Simulation summary

| compound | space group | case | functional | remark | result | observed |
|---|---|---|---|---|---|---|
| tetragonal titania (TiO2) | I41/amd, no. 141 | on the lattice of HfO2 | DFT (r2SCAN) | - | calculated direct gap E_g,dir 2.406 eV | unstrained TiO2 (anatase, I41/amd): smallest direct gap 3.98 eV (experiment quoted from earlier work) |
| rhombohedral TiSn3S8 | R-3m, no. 166 | - | SevenNet-l3i5 (machine-learned potential) | - | Voigt–Reuss–Hill shear modulus 20.24 GPa; E_Hill 51.49 GPa; C11 67.27 GPa; C12 23.87 GPa; C13 20.30 GPa; C33 75.71 GPa | - |
| monoclinic FeNiO2 | C2/m, no. 12 | +1% uniaxial strain along [010] | DFT (LDA) | - | largest on-site spin moment 3.167 μ_B | - |
| monoclinic Mg2Cd3HgTe6 | Cm, no. 8 | +3% biaxial strain in the (100) plane | r2SCAN+D3(BJ) | - | m_e* 0.11 mₑ | - |
| rhombohedral RbIF2 | R-3m, no. 166 | - | DFT (PBE) | - | m_e* 1.45 mₑ | - |
| orthorhombic RuCoNiSi6 | Imm2, no. 44 | +1.5% shear strain between [100] and [001] | DFT (PBEsol) | - | density of states within about 0.2 eV of the Fermi energy 0.332 states/eV per atom | - |
| monoclinic ZrGe3O8 | P2/m, no. 10 | - | DFT (PBEsol) | - | average of the 6 shortest interatomic distances from the Ge site 1.916 Å | - |
| orthorhombic Ag3Cu3Sn2 | Amm2, no. 38 | +2% biaxial strain in the (010) plane, other dimensions held | DFT (PBE) | - | average nearest-neighbor distance ⟨d_NN⟩ 2.774 Å; minimum distance from Cu to its nearest neighbors 2.630 Å; longest Cu bond length in the first coordination shell 3.264 Å | - |
| BaSrZr2O6 | Fm-3m | -2.4% biaxial strain in the (001) plane, other dimensions held | rev-vdW-DF2 | - | calculated E_g 3.4 eV | - |
| ZrSeTe | R3m | on the lattice of MoSeTe | WC | - | density of states within about 0.2 eV of the Fermi energy 0.840 states/eV per atom; mean Fermi velocity ⟨v_F⟩ 3.244 10⁵ m/s | - |
| rhombohedral magnesium metastannate (MgSnO3) | R3m, no. 160 | +2% biaxial strain in the (0001) plane, other dimensions held | rev-vdW-DF2 | - | frequency of the lowest Γ-point optical mode (negative values denote imaginary frequencies) 37.57 cm⁻¹ | - |
| InVO4 | I41/a | - | DFT (PBEsol) | - | unit-cell edge length a 4.905 Å; lattice parameter c 10.90 Å; volumetric mass density 5.822 g/cm^3; average nearest-neighbor distance ⟨d_NN⟩ 1.816 Å; minimum distance from V to its nearest neighbors 1.733 Å; longest V bond length in the first coordination shell 1.733 Å | InVO4 (phase not stated): density 4.61 g/cm³ (crystalline phase) |
| monoclinic ordered Sc0.4In0.2Al0.4N | C2/c, no. 15 | - | PET-OMat-S (machine-learned potential) | - | bulk modulus B_0 203 GPa | - |
| rhombohedral ordered Zn0.5Cd0.5SnO3 | R3, no. 146 | +2.4% uniaxial strain along [0001] | PET-MAD-S 1.6+D3(BJ) (machine-learned potential) | - | V/N 12 A^3/atom | - |
| orthorhombic ordered VSe0.5S0.5 | Imm2, no. 44 | - | DFT (r2SCAN) | - | V/N 14 A^3/atom | - |
| YRu2RhSi2 | Cmmm | - | DFT (PBEsol) | - | V/N 16 A^3/atom | - |
| orthorhombic AgInBi | Imm2, no. 44 | - | BLYP | doubtful: it includes the strain energy of another functional's geometry | E_f 0.3 eV/atom | - |
| orthorhombic MgCoGaO4 | Imma, no. 74 | - | PBE+U | - | total magnetic moment per atom 0.0 Bohr magnetons per atom | - |
| rhombohedral MgHf | R-3m, no. 166 | - | DFT (LDA) | - | V/N 20 A^3/atom | - |
| monoclinic ordered Cd0.875Hg0.125Te | Cm, no. 8 | - | DFT (PBEsol) | - | m_e* 0.04 mₑ | - |
| fcc metallic lithium | - | - | DFT (r2SCAN) | - | C44 10.61 GPa; Poisson's ratio from the Hill-averaged bulk and shear moduli 0.322 | Li (bcc, Im-3m): Poisson's ratio 0.36 (298 K) |
| monoclinic HfGeSiN4 | Cm, no. 8 | -1.2% biaxial strain in the (001) plane | DFT (PBE) | - | V/N 11 A^3/atom | - |
| K2BiSbTe4 | C2/m | on the lattice of Tl2BiSbTe4 | DFT (PBEsol) | - | Debye temperature (elastic) 187.4 K | - |
| orthorhombic Ga2B3P5 | Imm2, no. 44 | +2.4% uniaxial strain along [001] | DFT (PBE) | - | calculated E_g 0.2 eV | - |